Calculations on In_Tl in AgF6Na2Tl (R3) (site fraction 1/4) with DD-RSH-CAM yield a calculated largest energy gap near the Fermi level of 6.007 eV and a calculated energy gap between occupied and unoccupied states of 6.007 eV. In the lab, KP2BiS6 (P21) shows an optical gap of 2.3 eV (give or take 0.1, at room temperature, by diffuse reflectance, on a powder). Calculations on KP2BiS6 (P21) with HSE06 yield a calculated largest energy gap near the Fermi level of 3.164 eV and a calculated energy gap between occupied and unoccupied states of 3.164 eV. Calculations on Sr substituting for Rb in RbCuC2 (P42/mmc) (1 in 8) with HSE06 yield a calculated largest energy gap near the Fermi level of 2.910 eV and a calculated energy gap between occupied and unoccupied states of 0.000 eV. Calculations on Cd substituting for In (site 2 of 2) in Sc3In2Al3N8 (R3m) (25% Cd) with HISS (remark: doubtful: the moment doesn't fit the electron count, so bands are partly filled on this k-mesh) yield a calculated largest energy gap near the Fermi level of 0.684 eV, a calculated energy gap between occupied and unoccupied states of 0.000 eV, a net spin magnetisation per cell of 0.750 Bohr magnetons and a maximum atom-resolved spin moment of 0.695 Bohr magnetons. Calculations on BaCaSr2Te4 (P2/m) with r2SCAN+rVV10 yield a calculated largest energy gap near the Fermi level of 1.948 eV and a calculated energy gap between occupied and unoccupied states of 1.948 eV. Calculations on Ba3CaFe2O9 (P-3m1) with r2SCAN (remark: doubtful) yield a calculated largest energy gap near the Fermi level of 1.229 eV and a calculated energy gap between occupied and unoccupied states of 1.229 eV. Calculations on Zn substituting for Ga (site 1 of 6) in InGa6P7 (R3m) (1 in 18) with HSE06 (remark: doubtful) yield a calculated largest energy gap near the Fermi level of 1.876 eV. Calculations on AsIn7P6 (R3m) with PBEsol yield a calculated largest energy gap near the Fermi level of 0.284 eV and a calculated energy gap between occupied and unoccupied states of 0.284 eV. Experimentally, undoped Ca2FeOsO6 (P21/c) has a band gap of 1.2 eV. Calculations on a neutral Ca-on-Fe antisite in double perovskite Ca2FeOsO6 (P21/c) (40-atom cell) with HISS yield a calculated largest energy gap near the Fermi level of 0.922 eV, a calculated energy gap between occupied and unoccupied states of 0.922 eV, a net spin magnetisation per cell of 26 Bohr magnetons and a maximum atom-resolved spin moment of 4.250 Bohr magnetons. Calculations on Mg_Ag in stannite Ag2CdGeSe4 (site fraction 1/8) with HSE06 yield a calculated largest energy gap near the Fermi level of 0.731 eV and a calculated energy gap between occupied and unoccupied states of 0.000 eV. Calculations on BaCa2MgSe4 (Cmcm) with r2SCAN+SOC yield a calculated largest energy gap near the Fermi level of 2.300 eV and a calculated energy gap between occupied and unoccupied states of 2.300 eV. Calculations on neutral V_Se (site 1 of 2) in a sheet of ReSeTe (36-atom supercell) with HSE06 yield a calculated largest energy gap near the Fermi level of 0.893 eV and a calculated energy gap between occupied and unoccupied states of 0.893 eV. Calculations on Sn substituting for Ga (site 6 of 6) in Ga6AlP4As3 (Imm2) (1 in 12) with r2SCAN+D3(BJ)-ATM yield a calculated largest energy gap near the Fermi level of 1.168 eV and a calculated energy gap between occupied and unoccupied states of 0.000 eV. Calculations on a neutral P vacancy (site 1 of 4) in In2GaP2As (Cm) (36-atom cell) with RS-DDH (remark: doubtful) yield a calculated largest energy gap near the Fermi level of 0.460 eV and a net spin magnetisation per cell of 1 Bohr magnetons. Experiment gives undoped Al2Se3 (defect wurtzite, P63mc) a band gap of 3.1 eV (300 K). With PBEsol, we obtain for neutral V_Se (2-fold site) in Al2Se3 (aluminum selenide) (I4_1md) (30-atom supercell) a calculated largest energy gap near the Fermi level of 1.118 eV and a calculated energy gap between occupied and unoccupied states of 1.118 eV. With PBEsol, we obtain for neutral V_In in As4In2Sr3 (C2/m) (27-atom supercell) a calculated largest energy gap near the Fermi level of 0.445 eV and a calculated energy gap between occupied and unoccupied states of 0.000 eV. Calculations on BiSSbTe2 (P1) with HSEsol yield a calculated largest energy gap near the Fermi level of 0.899 eV and a calculated energy gap between occupied and unoccupied states of 0.899 eV. With revM11, we obtain for neutral V_O (4-fold site) in ZnSiO3 (zinc metasilicate) (Pnma) (40-atom supercell) a calculated largest energy gap near the Fermi level of 8.834 eV and a calculated energy gap between occupied and unoccupied states of 8.834 eV. Calculations on neutral V_C in AgCNO (R-3) (24-atom supercell) with vdW-DF-cx (remark: doubtful) yield a calculated largest energy gap near the Fermi level of 1.119 eV. When undoped CaTiO3 (perovskite, Pnma) is measured, the band gap is 3.5 eV (approximate). Calculations on Ag_Ti in orthorhombic calcium titanate (Pnma) (site fraction 1/8) with PBEsol (remark: doubtful) yield a calculated largest energy gap near the Fermi level of 1.018 eV. Calculations on As_O (4-fold site) in orthorhombic lanthanum yttrium oxide (Pnma) (site fraction 1/24) with r2SCAN yield a calculated largest energy gap near the Fermi level of 2.693 eV and a calculated energy gap between occupied and unoccupied states of 0.519 eV. With HSE06, we obtain for neutral V_Zn (site 1 of 2) in HgMg2Se5Zn2 (Cm) (30-atom supercell) a calculated largest energy gap near the Fermi level of 1.347 eV, a calculated energy gap between occupied and unoccupied states of 0.000 eV, a net spin magnetisation per cell of 2 Bohr magnetons and a maximum atom-resolved spin moment of 0.357 Bohr magnetons. Calculations on La_Y in double perovskite Ba2O6SbY (site fraction 1/4) with HSE06 yield a calculated largest energy gap near the Fermi level of 5.740 eV and a calculated energy gap between occupied and unoccupied states of 5.740 eV. With HSE06, we obtain for a neutral Po vacancy in NaLiPo (P4/nmm) (24-atom cell) a calculated largest energy gap near the Fermi level of 0.554 eV and a calculated energy gap between occupied and unoccupied states of 0.471 eV.